DFT results

According to hybrid DFT (HSE06), TaAu6Sb (space group P4/mmm) (on the lattice of TaPd6Sb) has a density of states within about 0.2 eV of the Fermi energy of 0.495 states/eV per atom, a G_Hill of 25.63 GPa, a Young's modulus (Voigt–Reuss–Hill average) of 74.88 GPa, a second-order elastic constant C11 of 349.8 GPa, a second-order elastic constant C12 of 317.8 GPa and a second-order elastic constant C13 of 307.0 GPa.
At the DFT-PBEsol level, monoclinic Ti6CSe2 (space group C2/m) shows a formation enthalpy of -0.9 eV/atom.
At the DFT-PBEsol level, tetragonal PtPd3Fe4 (space group I4/mmm) ((001)-layered antiferromagnetic order) shows a net spin moment of 0.0 μB/atom.
At the MS-PBEl level, AgGaTe2 (space group I-42d) (+0.5% biaxial strain in the (001) plane) shows a CBM effective mass of 0.05 m0.
At the MS1 level, rhombohedral PtAg (space group R-3m) ((0001) plane strained biaxially by +1%) shows an atomic volume of 16 A^3/atom.
According to DFT (r2SCAN), trigonal SrCa2As2 (space group P-3m1) has an atomic volume of 31 A^3/atom.
At the DFT (r2SCAN) level, monoclinic GaAs (space group P2/m) shows an atomic volume of 19 A^3/atom. Experimentally, GaAs (F-43m) has a volume of 22.59 Å³/atom (diffraction).
At the DFT-PBEsol level, tetragonal Zr3Ni2Cu (space group P4/mmm) shows a formation enthalpy of -0.3 eV/atom.
According to DFT-PBEsol, rhombohedral GdScP2 (space group R-3m) has an atomic volume of 20 A^3/atom.
According to DFT-PBEsol, Ir2SbAsS2 (space group P21) has a CBM effective mass of 0.59 m0.
According to DFT-PBEsol, tetragonal Sr2Mn2OSe2F2 (space group I4/mmm) (without spin polarization) has a unit cell dimension a of 3.921 Å, a c of 17.81 Å, a ρ of 6.027 g/cm^3 and an avg. NN distance rNN of 2.297 Å.
According to EAM (force field), PdNi6 (space group C2/m) (remark: without LO-TO splitting) has a highest phonon wavenumber at q = 0 (without LO–TO splitting) of 295 cm-1.
At the r2SCAN+D3(BJ) level, Sc2S3 (space group Fddd) (at 1.5 GPa) shows an atomic volume of 20 A^3/atom.
At the DFT (r2SCAN) level, KMoOsO6 (space group P-31m) (remark: doubtful) shows a net spin moment of 0.1 μB/atom.
At the DFT-PBEsol level, tetragonal In5AlP2As4 (space group P4mm) (uniaxially strained by +2% along [110]) shows a unit cell dimension a of 3.945 Å, a c of 16.59 Å, a ρ of 6.196 g/cm^3, an avg. NN distance rNN of 2.679 Å, a minimum first-shell coordination distance d_min of Al of 2.538 Å and a distance from Al to its farthest first-shell neighbor of 2.822 Å.
According to PBE0, monoclinic ordered Sn0.75Si0.25SSe (space group P2/m) ((100) plane strained biaxially by -0.75%) has a calculated minimum vertical band gap of 2.452 eV.
At the DFT (r2SCAN) level, CuInGaTe4 (space group P222) shows an atomic volume of 31 A^3/atom.
According to MACE-MPA-0 (machine-learned potential), NbGeC2 (space group P3m1) (+2% biaxial strain in the (0001) plane) has an E_strained − E_unstrained of 8.942 meV atom⁻¹ and an average in-plane stress (tensile positive) of 5.187 GPa.
According to PET-MAD-S 1.6+D3(BJ) (machine-learned potential), triclinic CH3N3O2S (space group P-1) has a wavenumber of the lowest-lying optical phonon at the Brillouin zone centre (negative if imaginary) of 55.56 cm-1.
At the r2SCAN+rVV10 level, GeBi2Te4 (space group R-3m) (+2% biaxial strain in the (10-10) plane) shows a hole conductivity effective mass (directional harmonic mean) of 0.304 m0, an E_strained − E_unstrained of 4.584 meV atom⁻¹ and an average in-plane stress (tensile positive) of 1.077 GPa.
According to rSCAN, cubic RhGe2 (space group Fm-3m) has a formation enthalpy of -0.3 eV/atom.
At the GAM level, tetragonal InSbSe2 (space group P4/mmm) shows a wavenumber of the lowest-lying optical phonon at the Brillouin zone centre (negative if imaginary) of -118.8 cm-1.
According to DFT (r2SCAN), tetragonal K3SeO4F (space group I4/mcm) has a unit cell dimension a of 7.276 Å, a c of 11.45 Å, a ρ of 3.061 g/cm^3, an avg. NN distance rNN of 2.122 Å, a minimum first-shell coordination distance d_min of Se of 1.655 Å and a distance from Se to its farthest first-shell neighbor of 1.655 Å.
At the SevenNet-l3i5 (machine-learned potential) level, Pt10AlGaAs2 (space group I4/mmm) shows a compression modulus of 198 GPa.